Calculated properties

- β-AlGaO$_3$: HSEsol calculated band gap 5.2 eV; vs experiment: AlGaO3 (alloy, R-3c): band gap = 6.45 eV (film, XPS energy-loss onset)
- MgLiSn (F-43m), (110) surface, 6.7 Å film: PBEsol work function 3.5 eV
- trigonal HfTi$_2$N$_3$ (P-3m1, trigonal): r2SCAN density of states within about 0.4 eV of the Fermi level 0.360 states/eV per atom
- trigonal Cd$_3$MgZn$_2$S$_4$Se$_2$ (P3m1, trigonal): PBEsol energy of mixing from Cd3Zn3S4Se2 and Cd3Mg3S4Se2 in the P3m1 structure 13.45 meV/atom
- MoB4 (Immm): PBEsol volume 8 Å³/atom
- trigonal hafnium ditelluride (P-3m1, trigonal), vanadium dopant on a Hf site, site fraction 1/9: PET-OMat-S (machine-learned potential) (remark: doubtful: it includes the strain energy of another functional's geometry) substitution energy 1.7 eV
- rhombohedral In$_2$Ga$_2$AlAs$_5$ (R3m, rhombohedral), Al$_{\mathrm{As}}^{0}$ defect (next to 1 Al and 3 In), 40-site supercell: PBE (remark: doubtful) net spin moment of the cell 0.203 μB, largest spin moment on one atom 0.017 μB
- hexagonal InAlO$_3$ (P6$_3$/mmc, hexagonal), V$_{\mathrm{In}}^{0}$ defect, 30-site supercell: PBE+D3(BJ) net spin moment of the cell 3 μB, largest spin moment on one atom 0.200 μB
- (001)-oriented monoclinic IrCo surface (C2/m, monoclinic), 8.6 Å thick: RPBE (remark: doubtful: it includes the strain energy of another functional's geometry) surface energy 2.9 J/m2
- hexagonal LaZn$_3$Pt$_2$ (P6/mmm, hexagonal): PBEsol calculated band gap 0.0 eV
- CsKPtCl3Br3 (R3m), (11-20) surface, 11.2 Å film: PBE mean distance to the nearest neighbour 2.655 Å, distance between the film's outermost nuclei 10.85 Å, shortest distance between two atoms 2.358 Å
- NiAs-type SnCu (P63/mmc), (10-10) surface, 7.1 Å film: PBE density of states within about 0.2 eV of the Fermi level 0.487 states/eV per atom
- rutile GeO2 (P42/mnm), (100) surface, 20.1 Å film: LDA ionization energy 8.5 eV
- NbSeTe (P-6m2): PBE+D3(BJ) (remark: doubtful) density of states within about 0.4 eV of the Fermi level 0.810 states/eV per atom
- (110)-oriented face-centered cubic actinium surface, 7.8 Å thick: r2SCAN mean distance to the nearest neighbour 3.884 Å, distance between the film's outermost nuclei 5.930 Å, shortest distance between two atoms 3.884 Å
- Hf2ZrSe4Te2 (C2/m), sheet, 2 layers: PBE+D3(BJ) mean distance to the nearest neighbour 2.710 Å, height between the outermost atoms 9.989 Å, mean spacing of the layers 6.333 Å
- ilmenite nickel titanate, Ga$_{\mathrm{Ni}}$ defect, site fraction 1/8: r²SCAN+rVV10 substitution energy -0.7 eV
- BiSbTe3 (P2/m), sheet, 1 layer: PBE+D3(BJ) electron affinity 4.2 eV
- orthorhombic HfIr$_3$Co$_3$As$_4$ (Amm2, orthorhombic): PBE energy of formation -0.3 eV/atom
- rhombohedral manganese sulfide (R-3m, rhombohedral), Cu$_{\mathrm{Mn}}$ defect, site fraction 1/14: PBEsol+U calculated widest gap near the Fermi level 1.756 eV, calculated gap between filled and empty levels 0.000 eV
- full-Heusler TaFe2Al (Fm-3m), Au substituting for Fe, 1 in 16: PBEsol (remark: doubtful: the moment doesn't fit the electron count, so bands are partly filled on this k-mesh) net spin moment of the cell 1.668 μB, largest spin moment on one atom 0.418 μB
- trigonal ZrSSe (P3m1, trigonal), 2D sheet, 2-layer: LDA (remark: doubtful) ionization energy 6.0 eV
- (001)-oriented CsGaS$_2$-mC16 surface, 8.3 Å thick: HSE06@PBE calculated smallest direct gap 3.609 eV
- (001)-oriented fcc nickel surface, 5.2 Å thick: PBEsol mean distance to the nearest neighbour 2.415 Å, distance between the film's outermost nuclei 3.365 Å, shortest distance between two atoms 2.415 Å